Simulation summary

PET-OMat-S (machine-learned potential) predicts that GaFe₃ [Immm] (+1% [010] uniaxial strain) (remark: without LO-TO splitting) has a highest Γ-point phonon frequency of 276 cm^-1.
r2SCAN meta-GGA gives B1 MgS (remark: without LO-TO splitting) a highest Γ-point phonon frequency of 239 cm^-1. In the lab, MgS (Fm-3m) shows a highest zone-centre phonon of 240 cm⁻¹ (infrared spectroscopy).
DFT (PBEsol) predicts that stannite SnCdCu₂S₄ [I4̄2m] (at 1.5 GPa) has a lowest ω_opt(Γ) (< 0 if imaginary) of 56.55 cm^-1.
DFT (PBEsol) gives Au₃RhMn₄ [I4/mmm] (remark: not the ground state) a magnetic moment of 2.07 Bohr magnetons per atom.
r2SCAN0 gives Al3NPAs [P3m1] a calculated lowest direct band-gap energy E_dir of 1.158 eV.
r2SCAN+rVV10 predicts that Ni₂AuAgSr₂Si₄ [C222] has a calculated electronic band gap of 0.00 eV.
HISS predicts that SnCrO₂ [P6₃/mmc] (-0.75% (112̄0) biaxial strain) has a magnetic moment of 0.75 Bohr magnetons per atom.
DFT (PBEsol) predicts that Ba₄SbP [Cmcm] has a compression modulus of 28 GPa.
PBEsol+D3(BJ) predicts that Cd₄CsP₂As [P4/mmm] (remark: without LO-TO splitting) has a highest Γ-point phonon frequency of 268 cm^-1.
PET-OMat-S (machine-learned potential) predicts that TiLa₂Te [R3̄m] (remark: not the ground state) has an E_form of -0.34 eV atom⁻¹.
AM05 predicts that D022 Al₃V (+1% (110) biaxial strain) has a density of states within about 0.2 eV of the Fermi energy of 0.259 states/eV per atom, an average band velocity magnitude at E_F of 1.995 10⁵ m/s, an energy difference ΔE with respect to the unstrained lattice of 2.880 meV/atom and an avg. in-plane stress (+ = tension) of 3.228 GPa.
SOGGA gives AlCuMg₂Se₄ [I4̄2m] a lowest ω_opt(Γ) (< 0 if imaginary) of 56.59 cm^-1.